| Formula | Space group | Case | Theory | Remark | Top optical phonon [cm-1] | observed |
|---|---|---|---|---|---|---|
| orthorhombic AlGa₅P₄Sb₂ | Pmm2, #25 | - | GGA-PBEsol | without LO-TO splitting | 409 | - |
| monoclinic TiMo₂Se₆ | C2/m, #12 | with the lattice vectors of Zr₂TiSe₆ | r2SCAN+rVV10 | without LO-TO splitting | 308 | - |
| SbInSe3 | R3c | - | GGA-PBEsol | without LO-TO splitting | 192 | - |
| cubic NbO (niobium(II) oxide) | Pm-3m, #221 | under uniaxial strain of +0.5% in the [111] direction | PET-OMat-S (machine-learned potential) | without LO-TO splitting | 496 | - |
| AgCd2GaTe4 | I-42m | +0.5% biaxial strain in the (001) plane | HSE | without LO-TO splitting | 197 | - |
| cubic GaAgFr₂F₆ | Fm-3m, #225 | -1.5% equibiaxial strain in (111) | GGA-PBEsol | without LO-TO splitting | 488 | - |
| galena (lead monosulfide) | - | strained +4.5% in shear between [110] and [001] | rev-vdW-DF2 | without LO-TO splitting | 68 | unstrained PbS (Fm-3m): highest zone-centre phonon = 65 cm⁻¹ (at 300 K) |
| tetragonal Zn₆CuMn | P4/mmm, #123 | - | HSE | without LO-TO splitting | 207 | - |
| monoclinic Na₂BeI₃Br | Cm, #8 | - | r²SCAN | without LO-TO splitting | 473 | - |
| tetragonal ZnIr₃W₂ | P4/mmm, #123 | - | PET-OMat-S (machine-learned potential) | without LO-TO splitting | 213 | - |
| beta-bismuth tetratitanate | - | - | MACE-MPA-0 (machine-learned potential) | without LO-TO splitting | 863 | - |
| trigonal Ca₂Ba₂O₂SeTe | P3m1, #156 | - | r²SCAN | without LO-TO splitting | 546 | - |